First-principles data

PET-OMat-S (machine-learned potential) gives Sn2PbBi2 (I4/mmm) a formation energy of 0.10 eV per atom. TM gives ytterbium(II) bromide (P-3m1, no. 164) (remark: 4f levels left out) a hole mass (harmonic mean over directions) of 1.174 m_e. TASK predicts that ZnIn<sub>2</sub>SnO<sub>6</sub> (R3, no. 146) has an onset of strong absorption (10 per μm) of 4.434 eV, a reflectance at 589 nm of 9.719 %, a refractive index at 589 nm of 1.906, an extinction coefficient at 589 nm of 0.000, a refractive index at 193 nm of 2.082 and an extinction coefficient at 193 nm of 0.407. DFT-r2SCAN predicts that Rb4F3Br (Pmmm) has a formation energy of -2.60 eV per atom. SCAN gives cubic antiperovskite Ca<sub>3</sub>SiO a volume of 20.7 Å³ per atom. Measurements on Ca3SiO (Pnma) find a volume of 20.98 Å³/atom (diffraction). rSCAN predicts that ScV<sub>2</sub> (P6/mmm, no. 191) (+2% biaxial strain in the (0001) plane) (remark: doubtful) has an energy relative to the unstrained cell of 10.66 meV/atom. HSE06+D3(BJ) gives Pd<sub>5</sub>SnTe<sub>2</sub> (I4/mmm, no. 139) (+2% biaxial strain in the (001) plane) a density of states within about 0.2 eV of the Fermi level of 0.365 states/eV per atom. DFT (LDA) gives RuCo2Ni2Al5 (R3m) (remark: doubtful: it includes the strain energy of another functional's geometry) a formation energy of -0.67 eV per atom. PBE+U predicts that Ca<sub>3</sub>Co<sub>2</sub>O<sub>6</sub> (R-3c, no. 167) has a largest spin moment on one atom of 2.970 μB. As measured, it has an ordered moment of 5.3 μB (for Co, CoII site, long-period incommensurate structure, moments along c, neutron diffraction). DFT-PBEsol predicts that V<sub>6</sub>NiP (Pm-3, no. 200) has a magnetic moment of 0.13 μB per atom. DFT-PBEsol gives Ru<sub>3</sub>Ir<sub>4</sub>Co (Amm2, no. 38) (+3% uniaxial strain along [100]) a volume of 13.5 Å³ per atom. PET-MAD-S 1.6 (machine-learned potential) predicts that Rb<sub>3</sub>NbCO<sub>8</sub> (Cm, no. 8) has a shear modulus (Hill average) of 11.59 GPa, a Young's modulus (Hill average) of 30.53 GPa, a Poisson's ratio (Hill average) of 0.317, a longitudinal speed of sound in a polycrystal of 3.463 km/s, a transverse speed of sound in a polycrystal of 1.794 km/s and an elastic Debye temperature of 230.9 K. PET-OMat-S (machine-learned potential) gives In<sub>3</sub>Ga<sub>2</sub>Sb<sub>4</sub>As (I-4m2, no. 119) a lowest optical phonon at the zone centre (negative if imaginary) of 34.83 cm⁻¹. TM predicts that WPd<sub>7</sub> (I4/mmm, no. 139) (at 6 GPa) has a density of states within about 0.2 eV of the Fermi level of 0.723 states/eV per atom. OFR2 predicts that CdZnSe2 (Amm2) has a volume of 22.1 Å³ per atom. PET-OMat-S (machine-learned potential) gives Ta<sub>8</sub>Cr (I4/mmm, no. 139) a volume of 17.6 Å³ per atom. HSE06+D3(BJ) predicts that Ni<sub>5</sub>AlSe<sub>2</sub> (I4/mmm, no. 139) has a calculated band gap of 0.00 eV. DFT-PBEsol gives Na<sub>2</sub>BePbP<sub>2</sub> (P3m1, no. 156) (remark: doubtful: the gap is so narrow that the bands may be inverted) an electron effective mass of 0.40 electron masses. vdW-DF predicts that Hf<sub>4</sub>TaSe<sub>5</sub>Te<sub>5</sub> (P3m1, no. 156) has a density of states within about 0.4 eV of the Fermi level of 0.309 states/eV per atom. DFT-PBEsol predicts that FeCo3Ag (Cmcm) (remark: without LO-TO splitting) has a highest zone-center phonon of 278 cm⁻¹. DFT-r2SCAN gives Hf<sub>4</sub>B<sub>3</sub>C (Pm-3m, no. 221) a volume of 13.6 Å³ per atom. DFT-PBEsol gives NaCaHfNbO<sub>6</sub> (F-43m, no. 216) a formation energy of -2.92 eV per atom. MACE-MPA-0 (machine-learned potential) predicts that Hg4SSeTe2 (I-4) has a shear modulus (Hill average) of 13.19 GPa, a Young's modulus (Hill average) of 35.37 GPa, an elastic constant C11 of 46.74 GPa, an elastic constant C12 of 31.94 GPa, an elastic constant C13 of 32.18 GPa and an elastic constant C33 of 47.25 GPa. DFT-r2SCAN gives Ru6Co4CuNi (P3m1) a density of states within about 0.4 eV of the Fermi level of 0.824 states/eV per atom, a spin polarisation near the Fermi level of -29.62 % and a largest spin moment on one atom of 2.019 μB.